Formula & Symmetry & Case & Theory & Remark & Result & experiment \\
\hline
TiWIrCu & P4mm & - & PET-OMat-S (machine-learned potential) & - & second-order elastic constant C$_{11}$ 195.9 GPa; second-order elastic constant C$_{12}$ 248.5 GPa; second-order elastic constant C$_{13}$ 196.4 GPa; second-order elastic constant C$_{33}$ 264.6 GPa; second-order elastic constant C$_{44}$ 99.14 GPa & - \\
WVO$_4$ & Pmn2$_1$, orthorhombic & +1.5% biaxial strain in the (010) plane & PBE & - & a-axis lattice constant 2.881 Å; lattice parameter b 9.396 Å; lattice parameter c 4.865 Å; mass density 7.535 g cm⁻³; ⟨d$_{NN}$⟩ 1.942 Å; minimum first-shell distance around V 1.915 Å & - \\
HfZrGe2O8 & I-4 & +1.6% biaxial strain in the (001) plane & HSE06@PBE & - & computed direct band gap 5.622 eV & - \\
In$_2$ClI & Amm2, orthorhombic & - & LDA & - & computed direct band gap 1.189 eV & - \\
Mo$_4$S$_5$Se$_3$ & P3m1, trigonal & +1% biaxial strain in the (0001) plane & PBE+D3(BJ) & - & reciprocal of the direction-averaged inverse hole effective mass 0.859 m0; energy difference ΔE with respect to the unstrained lattice 2.874 meV/atom; mean in-plane normal stress in the tension-positive convention 2.493 GPa & - \\
CuPt-ordered InAlP$_2$ & - & -4.5% biaxial strain in the (0001) plane, other dimensions held & HSE06@PBE & - & computed VBM–CBM gap 1.6 eV & In0.5Al0.5P (zincblende random alloy, F-43m): smallest direct gap 2.6 eV (film, low-temperature optical absorption) \\
tetragonal BaTiO3 & P4mm & on the lattice of PbTiO3 & PBEsol & - & modulus of rigidity (Hill average) 80.88 GPa; isotropic Young's modulus in the Voigt–Reuss–Hill (VRH) scheme 200.5 GPa; second-order elastic constant C$_{11}$ 344.3 GPa; second-order elastic constant C$_{12}$ 145.8 GPa; second-order elastic constant C$_{13}$ 101.2 GPa & unstrained BaTiO3 (P4mm): Young's modulus 110 GPa, C11 211 GPa (Brillouin scattering), C13 111 GPa; unstrained BaTiO3 (tetragonal, P4mm): shear modulus 67 GPa (293 K, polycrystal average from single-crystal data), C12 128 GPa (298 K) \\
PbGe2SiO8 & C2 & +1% uniaxial strain along [100], other dimensions held & PBE & - & electron band mass 0.69 m0 & - \\
Li$_7$NbO$_6$ & R3, rhombohedral & -1% biaxial strain in the (0001) plane & r2SCAN & - & computed direct band gap 4.549 eV & - \\
Th$_2$Ge & I4/mcm, tetragonal & - & optB88-vdW & doubtful: it includes the strain energy of another functional's geometry & heat of formation -0.6 eV/atom & - \\
cubic BN & - & -3% uniaxial strain along [111] & LDA & - & cell volume per atom 6 Å³ per atom & unstrained BN (F-43m): volume 5.91 Å³/atom (diffraction) \\
V$_2$Mn$_2$O$_3$F$_9$ & P1, triclinic & - & PBE+U & - & a-axis lattice constant 5.238 Å; lattice parameter b 5.253 Å; lattice parameter c 9.452 Å & - \\
Cd$_3$SeTe$_2$ & Imm2, orthorhombic & on the lattice of Hg3SeTe2 & PET-OMat-S (machine-learned potential) & - & modulus of rigidity (Hill average) 14.14 GPa; isotropic Young's modulus in the Voigt–Reuss–Hill (VRH) scheme 37.17 GPa; VRH Poisson's ratio 0.315; longitudinal acoustic velocity (polycrystalline average) 3.130 km s⁻¹; aggregate shear-wave velocity V$_S$ 1.628 km s⁻¹; elastic Debye temperature θ$_D$ 166.1 K & - \\
ZnS & P3m1, trigonal & +2.25% shear strain between [1-100] and [11-20] & GLLB-SC & - & computed direct band gap 3.408 eV & unstrained ZnS (zincblende, F-43m): band gap 3.54 eV (300 K, direct) \\
AuFeOSe & Cmme & - & r2SCAN & - & magnetic moment per atom 0.0 μB/atom & - \\
MgCdSn$_2$O$_6$ & Cm, monoclinic & - & r2SCAN & doubtful & reciprocal of the direction-averaged inverse hole effective mass 4.413 m0 & - \\
PdPtNi$_2$O$_4$ & C2/m, monoclinic & - & MACE-MPA-0 (machine-learned potential) & - & modulus of rigidity (Hill average) 47.94 GPa; isotropic Young's modulus in the Voigt–Reuss–Hill (VRH) scheme 128.3 GPa; VRH Poisson's ratio 0.339; longitudinal acoustic velocity (polycrystalline average) 4.694 km s⁻¹; aggregate shear-wave velocity V$_S$ 2.319 km s⁻¹; elastic Debye temperature θ$_D$ 345.9 K & - \\
Ag$_2$Cu$_2$Cl$_3$Br & Pmm2, orthorhombic & - & PBE+D3 & doubtful: it includes the strain energy of another functional's geometry & heat of formation -0.4 eV/atom & - \\
TaGe & P63/mmc & - & rSCAN & - & mean density of states in a window of roughly ±0.2 eV centred on E$_F$ 0.787 states/eV per atom; mean Fermi speed 4.391 10⁵ m/s & - \\
LaYScAlO6 & I-4 & - & PBEsol & - & electron band mass 0.79 m0 & - \\
MoPI & P$\bar{6}$m2, hexagonal & - & rev-vdW-DF2 & - & magnetic moment per atom 0.3 μB/atom & - \\
Hf$_3$WO$_8$ & Amm2, orthorhombic & - & PET-OMat-S (machine-learned potential) & - & cell volume per atom 11 Å³ per atom & - \\
WMoN$_2$ & R3, rhombohedral & -1.2% biaxial strain in the (11-20) plane & PBEsol & - & cell volume per atom 10 Å³ per atom & - \\
FeNiP & Pm, monoclinic & - & PBE & - & a-axis lattice constant 5.800 Å; lattice parameter b 3.390 Å; lattice parameter c 5.831 Å; mass density 7.284 g cm⁻³; ⟨d$_{NN}$⟩ 2.231 Å; conventional-cell β 119.8 deg & - \\